DFT results

Q: What does r2SCAN+D3(BJ)-ATM give for Al replacing Ga in orthorhombic In3GaAs4 (Amm2) (1 in 4)?
A: The calculated largest energy gap near the Fermi level is 0.335 eV and the calculated highest occupied to lowest unoccupied eigenvalue gap is 0.335 eV.
Measurements on undoped In3GaAs4 (alloy, F-43m) find a band gap of 0.57 eV (13 K, photoluminescence).